Calculated properties

Fe3SnSi [R3m], +1% biaxial strain in the (0001) plane by PBE -> net spin moment 1.11 μB/atom
NaCl-type cadmium telluride, (001) plane strained biaxially by +1%, remaining dimensions unchanged by PBEsol (remark: doubtful) -> total DOS at the Fermi energy 0.503 states/eV per atom
AsSbSeTe2, ultrathin sheet by PBE -> E_vac − E_VBM 4.62 eV
MgZn2O3 [No. 36], -1% equibiaxial strain in (010) by PBE -> a 3.266 Å, lattice parameter b 17.22 Å, c-axis lattice parameter 5.205 Å, D_calc 4.606 g/cm^3, ⟨dNN⟩ 1.987 Å, shortest center-to-vertex distance in the O coordination polyhedron 1.973 Å
rosiaite-type lead metaantimonate, +1.6% equibiaxial strain in (10-10) by r2SCAN+rVV10+SOC -> theoretical Eg^dir 2.846 eV
InAuSe [No. 123] by r2SCAN (remark: doubtful: it includes the strain energy of another functional's geometry) -> E_f 0.12 eV atom⁻¹
CdHg2STe2 [P3m1] by r2SCAN -> Voigt–Reuss–Hill shear modulus 13.23 GPa, aggregate Young's modulus Y (VRH) 36.06 GPa, c11 65.27 GPa, c12 34.00 GPa, c13 30.36 GPa, c33 73.63 GPa
MoPt2-type VNi2 by optB88-vdW -> density of states within about 0.2 eV of the Fermi energy 0.850 states/eV per atom, mean Fermi speed 3.562 10⁵ m/s
Cd3F2Br2Cl2 [No. 69], uniaxial strain ε = -1% along [010] by revPBE+D3 -> strain energy 0.373 meV/atom, tension-positive uniaxial stress -0.407 GPa
Ti4MoC2N3 [No. 160] by PBEsol -> density of states within about 0.2 eV of the Fermi energy 0.421 states/eV per atom
KYAu10 [No. 191] by PET-OMAD-S (machine-learned potential) (remark: without LO-TO splitting) -> highest-frequency Γ mode without LO–TO splitting 210 cm^-1
boron subphosphide (B6P) [No. 166], pressure: 1.5 GPa by AM05 -> volume 8.6 Å3/atom
SrAl2HfO6 [R32], at 12 GPa by PBE0@PBE -> theoretical Eg^dir 6.574 eV
Mo4S3Se3Te2 [No. 156] by MACE-MPA-0 (machine-learned potential) (remark: doubtful: it includes the strain energy of another functional's geometry) -> E_f -0.58 eV atom⁻¹
Y2InVO7 [No. 8] by PBEsol -> mean In-site bond distance (CN = 4) 2.051 Å
boron nitride (BN) [No. 187], +2% equibiaxial strain in (0001) by GFN1-xTB (tight binding) -> volume 9.6 Å3/atom; vs experiment: unstrained BN (F-43m): volume 5.91 Å³/atom (diffraction)